C6H18Cl4N2Pt (P21/c): theory against experiment

Volume
- lab: 10.65 Å³/atom (293 K, diffraction)
- calculated, r2SCAN+rVV10: 10.04 Å³/atom